DFT results

formula	symmetry	system	functional	volume [Å³ per atom]	experimental value
Ta3NbO10	Pm, monoclinic	uniaxial [001] strain of +0.5%	PET-OMat-S (machine-learned potential)	14.2	-
Al2PSb	P4/mmm, tetragonal	-	DFT-LDA	19.4	-
La2MgIn9	P-3m1	-3% biaxial strain in the (0001) plane	DFT (PBE)	25.8	-
IrNiCuAl3	Cmcm, orthorhombic	-	DFT (PBEsol)	13.0	-
InAl2PAs2	Imm2, orthorhombic	(010) in-plane biaxial strain of +2.4%	DFT (PBE)	25.2	-
NiCuAl	P3m1, trigonal	-	WC	12.0	-
perovskite cesium cadmium fluoride	-	-	DFT (PBEsol)	17.9	-
FeCo3	Cmmm, orthorhombic	uniaxial [001] strain of +0.75%	BLYP	11.6	-
Pb2ZrTiO6	P4mm	+0.5% uniaxial strain along [110]	CHGNet 0.3.0 (machine-learned potential)	14.4	-
carbon (C)	R-3m, rhombohedral	(0001) in-plane biaxial strain of -0.8%	DFT-LDA	8.7	unstrained C (Fd-3m): volume = 5.67 Å³/atom (293 K, diffraction)
defect chalcopyrite HgGa2Se4	I-4	-	r2SCAN meta-GGA	26.2	-
cubic perovskite strontium titanate	-	(001) in-plane biaxial strain of +0.5%	SevenNet-l3i5+D3(BJ) (machine-learned potential)	12.1	unstrained SrTiO3 (Pm-3m): volume = 11.91 Å³/atom (diffraction)
In3NTe3	P-62m	-	DFT (PBE)	28.0	-
Si8GeCSn6	Cm, monoclinic	uniaxial [001] strain of +1.6%	PET-OMat-S (machine-learned potential)	24.4	-
LuYAl2O6	P4/mmm, tetragonal	-	MACE-MPA-0 (machine-learned potential)	10.0	-
SnGe3	P-4m2, tetragonal	(100) in-plane biaxial strain of +1%	optB88-vdW	27.7	-
Fe2AsBr	P-6m2, hexagonal	pressure: 15 GPa	DFT (PBEsol)	13.6	-
SbGaAl6N8	Pm, monoclinic	-	DFT (PBEsol)	11.3	-
Hf2Pb3C3Sn2	R3m, rhombohedral	-	DFT-LDA	20.3	-
PdNiGe2	Pmn21, orthorhombic	uniaxial [100] strain of +0.5%	DFT (PBEsol)	14.6	-
niobium-tin (Nb3Sn)	Pm-3m, cubic	-	DFT (PBE)	19.0	Nb3Sn (Pm-3n): volume = 18.42 Å³/atom (diffraction)
Mg4TiSnO8	F-43m, cubic	-	rigid-ion Morse (force field)	11.2	-
HfTaAlC	P-6m2, hexagonal	-	PET-OMAD-S (machine-learned potential)	15.1	-
Cs2NaCoF6	Fm-3m, cubic	uniaxial [111] strain of -1.5%	DFT (PBEsol)	16.1	-